First-principles data

PBEsol predicts that Heusler FeCo2Ge (Fm-3m) (+1.2% uniaxial strain along [110]) (remark: without LO-TO splitting) has an ω_max(Γ) of 256 cm⁻¹.
r2SCAN predicts that Al (Fm-3m) has a N(E) within ~0.2 eV of E_F of 0.351 states/eV per atom, a mean magnitude of the group velocity on the Fermi surface of 15.38 10⁵ m/s, a Drude plasma energy ħω_p averaged over directions of 12.35 eV and a (ρλ)_avg over directions of 5.359 10⁻¹⁶ Ω m². In the lab, it shows a plasma energy of 12.3 eV (Drude fit to optical data) and a product of resistivity and mean free path of 7.6 10⁻¹⁶ Ω m² (single crystal, by Fuchs' model, residual resistivity against thickness).
HSE06 gives tetragonal Hf₃Rh₂Cu intermetallic (P4/mmm, no. 123) a N(E) within ~0.4 eV of E_F of 0.561 states/eV per atom.
DD-RSH-CAM gives orthorhombic MgCdZn₂O₄ (magnesium cadmium zinc oxide) (Pmm2, no. 25) a theoretical smallest direct gap of 3.653 eV.
PBEsol predicts that SrAgPO4 (Cmcm) has an E_form of -2.20 eV atom⁻¹.
MACE-MPA-0 (machine-learned potential) gives Sr3ZnO (Pm-3m) (remark: without LO-TO splitting) an ω_max(Γ) of 188 cm⁻¹.
MACE-MPA-0 (machine-learned potential) predicts that tetragonal Ti₈FeRuPd₂ intermetallic (I4/mmm, no. 139) has a S-wave velocity of the polycrystalline material of 3.025 km/s and an elastic-constant Debye temperature T_D of 405.2 K.
PBEsol predicts that Ba2SrAs2 (P-3m1) (-0.75% biaxial strain in the (0001) plane) has an elastic strain energy of 0.774 meV atom⁻¹ and a mean in-plane stress (negative in compression) of -0.467 GPa.
MACE-MPA-0 (machine-learned potential) predicts that monoclinic CaAgO₂ (calcium silver oxide) (C2/m, no. 12) (remark: doubtful) has an elastic-constant Debye temperature T_D of 309.7 K.
r2SCAN predicts that tetragonal BaSiClF₅ (I4mm, no. 107) (remark: doubtful) has a m_h* (harmonic average over directions) of 5.165 m₀.
HSE06+D3(BJ) predicts that trigonal Hf₂SnSSe₅ (P3m1, no. 156) has a theoretical bandgap of 1.00 eV.
HSE06 gives orthorhombic Ca₆PtAg intermetallic (Amm2, no. 38) (+2.25% [010] uniaxial strain, lateral dimensions fixed) a theoretical bandgap of 0.00 eV.
r2SCAN predicts that rhombohedral In₃Al₂P₂Sb₃ (R3m, no. 160) ((0001) plane strained biaxially by -3%) has a lowest zone-center optical phonon frequency (negative if imaginary) of 29.66 cm⁻¹.
r2SCAN gives rock-salt CsF (Fm-3m) (-0.8% uniaxial strain along [001]) an elastic strain energy of 0.380 meV atom⁻¹ and a uniaxial tensile stress (negative in compression) of -0.400 GPa.
RPA@r2SCAN predicts that cubic V₃Cr intermetallic (Fm-3m, no. 225) has an E_form of -0.04 eV atom⁻¹.
EAM (force field) predicts that orthorhombic TiCo₂Ni intermetallic (Cmmm, no. 65) has a highest phonon frequency at q = 0 for the cell used in the calculation of 331.8 cm⁻¹.
PET-OMAD-S (machine-learned potential) predicts that RbSiH3 (P21/m) has an E_form of -0.16 eV atom⁻¹.
r2SCAN predicts that Sc2RuAl (Fm-3m) has a N(E) within ~0.2 eV of E_F of 0.523 states/eV per atom, a mean magnitude of the group velocity on the Fermi surface of 4.804 10⁵ m/s, a Drude plasma energy ħω_p averaged over directions of 4.378 eV and a (ρλ)_avg over directions of 12.76 10⁻¹⁶ Ω m².
SevenNet-0+D3(BJ) (machine-learned potential) gives orthorhombic LuScS₂F₂ (Imma, no. 74) a compression modulus of 120 GPa.
PBEsol predicts that monoclinic Ti₂V₂N₃ (titanium vanadium nitride) (C2/m, no. 12) has a theoretical bandgap of 0.00 eV.
SCAN predicts that PbSb2O6-type MnSb₂O₆ (remark: doubtful: it includes the strain energy of another functional's geometry) has an E_form of -1.70 eV atom⁻¹.
r2SCAN predicts that SnSi7 (P3m1) (remark: without LO-TO splitting) has an ω_max(Γ) of 495 cm⁻¹.
PET-OMat-S (machine-learned potential) predicts that Ta6NiPt3 (Amm2) has a volume of 16.8 Å^3/atom.
HSE06 predicts that orthorhombic BaAu₂P₄ (barium gold phosphide) (Fddd, no. 70) has a d_max from Au to its first coordination shell of 2.363 angstrom.